A15 Ti3Ir (space group Pm-3n) | r2SCAN0 | cell volume per atom: 15.5 Å^3/atom [expt.: volume = 15.64 Å³/atom (diffraction)]
α-Mn2O3 (space group Pbca) | revTPSS | cell volume per atom: 10.5 Å^3/atom [expt.: volume = 10.44 Å³/atom (diffraction)]
CaBi2 (space group Cmcm) | PBE+D3 | cell volume per atom: 29.8 Å^3/atom [expt.: volume = 30.82 Å³/atom (diffraction)]
TiFe (space group Pm-3m) | PET-OMATPES (a learned potential that was trained on r2SCAN), at its own relaxed structure and not DFT's | cell volume per atom: 12.7 Å^3/atom [expt.: volume = 13.18 Å³/atom (diffraction)]
Rb3Ta2AsS11 (space group Cc) | DFT-PBEsol | cell volume per atom: 25.8 Å^3/atom [expt.: volume = 25.67 Å³/atom (100 K, diffraction)]
Co2Si (space group Pnma) | HSE06+D3 | cell volume per atom: 10.4 Å^3/atom [expt.: volume = 10.89 Å³/atom (diffraction)]
L21 Cu2MnAl | DFT-r2SCAN | cell volume per atom: 12.9 Å^3/atom [expt.: volume = 13.17 Å³/atom (diffraction)]
Ba8Sn4S15 (space group Pca21) | r2SCANh | cell volume per atom: 29.4 Å^3/atom
LaPdBi (space group F-43m) | PBE+D3 | cell volume per atom: 26.9 Å^3/atom
Cs2TeI6 (space group Fm-3m) | r2SCAN-L | cell volume per atom: 46.3 Å^3/atom
CsVO3 (space group Pbcm) | PBE+U (remark: it relaxed far from the starting structure) | cell volume per atom: 23.0 Å^3/atom [expt.: volume = 19.11 Å³/atom (diffraction)]
Cs2ZnGe3S8 (space group P2_1/c) | r2SCAN+D4 (remark: it relaxed far from the starting structure) | cell volume per atom: 27.7 Å^3/atom [expt.: volume = 27.55 Å³/atom (293 K, diffraction)]
fcc Ni | revPBE | cell volume per atom: 11.1 Å^3/atom [expt.: volume = 10.94 Å³/atom (293 K, diffraction)]
Heusler Ni2VSn | BEEF-vdW | cell volume per atom: 14.1 Å^3/atom [expt.: volume = 13.74 Å³/atom (diffraction)]
gupeiite (Fe3Si) | vdW-DF2 | cell volume per atom: 11.6 Å^3/atom [expt.: volume = 11.24 Å³/atom (diffraction)]
cubic MnV2O4 | PBE+D3 (remark: D3 may have made this false) | cell volume per atom: 10.6 Å^3/atom [expt.: volume = 11.04 Å³/atom (diffraction)]